- tantalum pentoxide (space group Cmmm): PBE0@PBE calculated band gap 4.6 eV; vs expt.: Ta2O5 (phase not stated): band gap = 4.0 eV (n-type)
- NbSSe, two-dimensional (2D) nanosheet: DFT-PBE (remark: doubtful) work function 4.8 eV
- SnPbSr₃Ba₃O₂ (space group P4̄m2): SevenNet-0+D3(BJ) (machine-learned potential) transverse speed of sound in a polycrystal 1.826 km/s, elastic Debye temperature 195.1 K
- NiAs-type chromium antimonide (space group P6₃/mmc), (112̄0) facet, 8.0 Å film: CHGNet 0.3.0 (machine-learned potential) surface energy 0.7 J/m²
- InN (space group F-43m), Pb substituting for In, 1 in 16: PW91 (remark: doubtful: it includes the strain energy of another functional's geometry) substitution energy 1.5 eV
- NiCoFe (space group I4mm), (100) facet, 6.2 Å film: DFT-PBE surface energy 2.3 J/m²
- Ga3Al3N5P (space group P3m1), Ge substituting for Ga (site 2 of 3), 1 in 9: PET-OMat-S (machine-learned potential) substitution energy 2.3 eV
- germanium dioxide (space group Pa3̄), (001) facet, 7.1 Å film: DFT-PBE mean distance to the nearest neighbour 1.830 Å, distance between the film's outermost nuclei 6.519 Å, shortest distance between two atoms 1.775 Å
- Nb₄N₅ (space group I4/m), (001) facet, 8.6 Å film: DFT-PBE surface energy 1.3 J/m²
- HfGeO4 (space group Cmmm), (100) surface, 9.7 Å film: DFT-PBE (remark: doubtful: it includes the strain energy of another functional's geometry) surface energy 0.9 J/m²
- Mg₆As₂PBr₃ (space group R32): DFT-PBEsol volume 25 Å³ per atom
- AlTaO4 (space group C2/m), (100) surface, 17.4 Å film: DFT (LDA) ionization energy 7.9 eV
- CrSi2 (space group I4/mmm), Re substituting for Cr, 1 in 9: DFT-PBEsol lattice constant a 3.071 Å, lattice constant c 7.494 Å, mean distance from the doped site to its 10 nearest neighbours 2.536 Å, change in volume per atom 1.446 %
- Ti₃CN₂ (space group P3̄m1), tin dopant on a titanium site (Sn_{Ti}) (next to 6 N), 1 in 12: DFT-r2SCAN lattice constant a 3.048 Å, lattice constant c 7.473 Å, mean distance from the doped site to its 6 nearest neighbours 2.155 Å, change in volume per atom 2.904 %
- ordered MgS₀.₅Se₀.₅ (space group R3̄m): PET-OMAD-S (machine-learned potential) volume 19 Å³ per atom
- GeSi₂N₄ (space group P2₁/m), (010) facet, 6.0 Å film: DFT (LDA) electron affinity 4.7 eV
- ordered Al₀.₂₅Ga₀.₇₅N (space group Pm3̄m): WC (remark: doubtful: it includes the strain energy of another functional's geometry) energy of mixing from AlN and GaN in the Fm-3m structure 24.86 meV/atom
- Zn₂CrTe₃ (space group Imm2), (010) facet, 19.8 Å film: DFT-PBE density of states within about 0.2 eV of the Fermi level 0.446 states/eV per atom, spin polarisation near the Fermi level 100 %, largest spin moment on one atom 3.620 μB
- platinum: DFT-PBEsol volume 15 Å³ per atom; vs expt.: volume = 15.09 Å³/atom (diffraction)
- NbTa₂N₃ (space group P6̄), neutral tantalum vacancy (V_{Ta}) (6-fold site), 36-atom cell, from the pure elements: DFT-PBE (remark: doubtful: it includes the strain energy of another functional's geometry) formation energy 3.8 eV
- SnTiTe₄ (space group Imma): PET-OMAD-S (machine-learned potential) formation energy -0.4 eV per atom
- ordered CdSe₀.₅Te₀.₅ (space group P3m1), (112̄0) facet, 4.5 Å film: DFT-PBE electron affinity 3.6 eV
- rutile titanium dioxide (space group P4₂/mnm), (110) facet, 9.7 Å film: DFT-PBEsol ionization energy 7.4 eV; vs expt.: ionisation energy = 8.2 eV ((110) face)
- Sn2PtS3Se3 (space group Cm), neutral Pt vacancy, 36-atom cell, from the pure elements: DFT-r2SCAN (remark: doubtful: it includes the strain energy of another functional's geometry) formation energy 5.3 eV
- Bi₂Mg₂Sr (space group P3̄m1): DFT-PBE calculated smallest direct gap 0.554 eV
- ordered Mg₀.₅Zn₀.₅S₀.₅Se₀.₅ (space group R3m), (112̄0) facet, 6.0 Å film: MACE-MPA-0 (machine-learned potential) surface energy 0.4 J/m²
- orthorhombic silver(II) fluoride, two-dimensional (2D) nanosheet, 2 layers: PBE+D3(BJ) work function 6.9 eV
- ordered In₀.₂₅Ga₀.₇₅Te (space group P3m1), zinc dopant on an indium site (Zn_{In}), 1 in 4: DFT (LDA) (remark: doubtful: it includes the strain energy of another functional's geometry) substitution energy 0.4 eV
- CuPtTeS (space group I4̄m2): DFT-PBEsol (remark: doubtful: the cell and its end members may not have kept one structure) energy of mixing from PtCuTe2 and PtCuS2 in the P4/mmm structure 68.31 meV/atom
- ordered In₀.₇₅Al₀.₁₂₅Ga₀.₁₂₅N (space group Cm): DFT-PBEsol (remark: doubtful: the cell and its end members may not have kept one structure) energy of mixing from In3AlN4 and In3GaN4 in the C2/m structure 0.671 meV/atom
- germanium diselenide, neutral germanium vacancy (V_{Ge}) in a sheet, 36-atom cell: DFT-PBE calculated widest gap near the Fermi level 0.488 eV, calculated gap between filled and empty levels 0.488 eV
- In2AlP3 (space group P3m1), neutral F interstitial, 24-atom cell, from the pure elements: LAK (remark: doubtful: it includes the strain energy of another functional's geometry) formation energy -2.5 eV